DFT results

Ga2SiSe in Aem2, orthorhombic was studied in r²SCAN, where its enthalpy of formation equals -0.28 eV per atom. As2O3 in R3m, rhombohedral (-3% [1-100] uniaxial strain) was studied in rVV10 (remark: doubtful: it relaxed to a cell whose proportions differ from the given one's by over 8%), where its atomic volume equals 17.9 Å3/atom. Experiment gives unstrained As2O3 (P21/c) a volume of 15.30 Å³/atom (diffraction). Within r²SCAN, In2Tl2Al3P7 in R3m, rhombohedral is found to have an enthalpy of formation of -0.34 eV per atom. Within HISS, SrFeRhAs2 in F222, orthorhombic (F222-type ordering) is found to have a mean density of states in a window of roughly ±0.4 eV centred on E_F of 0.270 states/eV per atom. Ni8PdAuSn2 in P-1, triclinic (under 5 GPa pressure) was studied in SOGGA, where its atomic volume equals 12.3 Å3/atom. In2Ga3As4Sb in I-4m2, tetragonal (+2% [100] uniaxial strain) was studied in GGA-PBEsol, where its atomic volume equals 26.2 Å3/atom. Within GGA-PBEsol, LaRu2Si2 in I4/mmm is found to have an atomic volume of 17.4 Å3/atom. Rh2AgGe in Fm-3m, cubic was studied in HISS+SOC, where its mean density of states in a window of roughly ±0.4 eV centred on E_F equals 0.307 states/eV per atom. Within PET-MAD-S 1.6 (machine-learned potential), Sr2RuAgZn6 in C2/m, monoclinic is found to have an atomic volume of 21.9 Å3/atom. Cs4RhO4 in C2/m, monoclinic was studied in N12, where its largest local magnetic moment (spin contribution) equals 1.470 Bohr magnetons. Within r²SCAN+SOC, MnCN2 in P63/mmc, hexagonal (remark: not the ground state) is found to have a net magnetic moment μ of 1.25 μB/atom. RuNi6Cu5 in Immm, orthorhombic was studied in GGA-PBEsol, where its mass density equals 9.681 g/cm^3, its avg. NN distance r_NN equals 2.475 Å, its lattice parameter a equals 3.534 Å, its cell parameter along the b axis equals 7.023 Å, its unit cell dimension c equals 10.66 Å and its mean distance d_avg of the 12 nearest atoms from the Ru site equals 2.502 Å. Within GGA-PBEsol, Ti2PdCuGa4 in Amm2 is found to have a calculated bandgap energy of 0.00 eV. Sr2ZrSnO6 in C2/m was studied in HSE06, where its average electron effective mass equals 0.51 m_0. HfNbSe2Te2 in Cm, monoclinic was studied in r²SCAN+D3(BJ), where its mean distance d_avg of the 6 nearest atoms from the Nb site equals 2.720 Å. Within r²SCAN, In2BP2As in I-4m2, tetragonal is found to have a bulk modulus K of 81 GPa. FeZnTi2O6 in R3, rhombohedral was studied in HSE06, where its calculated bandgap energy equals 2.09 eV. Within LDA, BeCaO2 in I-42d, tetragonal (biaxial ε_∥ = +1.5%, (001) plane) is found to have a median of the energy distribution of optical transitions of 9.281 eV, an elastic strain energy of 3.877 meV per atom and a mean in-plane normal stress in the tension-positive convention of 4.323 GPa. AlRuNi2C in P4/mmm, tetragonal was studied in GGA-PBEsol, where its mean density of states in a window of roughly ±0.2 eV centred on E_F equals 0.498 states/eV per atom, its G_H equals 103.3 GPa, its E_Hill equals 271.3 GPa, its elastic constant C11 equals 395.1 GPa, its elastic constant C12 equals 170.4 GPa and its elastic constant C13 equals 129.4 GPa. Within MS-B86bl, NiAu in R-3m, rhombohedral (cell parameters taken from PtAu) is found to have a net magnetic moment μ of 0.35 μB/atom. Within rSCAN, SnGe2Br6 in C2/m, monoclinic (remark: doubtful: it includes the strain energy of another functional's geometry) is found to have an enthalpy of formation of -0.75 eV per atom. C16H4Br4N4 in P-1 was studied in r²SCAN+D3(BJ), where its enthalpy of formation equals 0.12 eV per atom. Ru3Co2 in I4/mmm, tetragonal (+1.2% [001] uniaxial strain) was studied in GGA-PBEsol (remark: doubtful), where its net magnetic moment μ equals 0.46 μB/atom. 4H-SiC (relaxed from P63mc polymorph 2) was studied in HSE06, where its calculated bandgap energy equals 3.14 eV. In the lab, it shows a band gap of 3.25 eV (4H, 300 K). Within HSE06+D3(BJ), V2Nb2S5Se3 in Pm (spins ferromagnetic) is found to have a net magnetic moment μ of 0.30 μB/atom. GaSeO in P1, triclinic was studied in GGA-PBEsol, where its mass density equals 5.482 g/cm^3, its avg. NN distance r_NN equals 2.080 Å and its average distance from the O site to its first coordination shell equals 1.916 Å. K3Tl3H4F2 in C2, monoclinic (cell parameters taken from Cs3K3H4F2) was studied in HSE12s, where its calculated bandgap energy equals 1.01 eV. Within r²SCAN+D3(BJ), C3H5AuClN in P21/m, monoclinic is found to have an average electron effective mass of 2.34 m_0. HfZr2VN4 in Cm (+0.75% uniaxial strain along [100]) was studied in PET-OMat-S (machine-learned potential), where its elastic strain energy equals 0.584 meV per atom and its applied uniaxial stress (σ > 0 for tension) equals 2.213 GPa. Within PET-MAD-S 1.6+D3(BJ) (machine-learned potential), C4H5N3O2 in P1, triclinic (under 6 GPa pressure) is found to have an atomic volume of 7.6 Å3/atom. As measured, C4H5N3O2 (P1) at ambient pressure has a volume of 9.69 Å³/atom (105 K, diffraction). Within LDA, CH4Sb2Te in P21212, orthorhombic (under 0.5 GPa pressure) is found to have an atomic volume of 20.9 Å3/atom. Within DD-RSH-CAM, LiGaCl4 in I-4, tetragonal is found to have a calculated bandgap energy of 8.97 eV.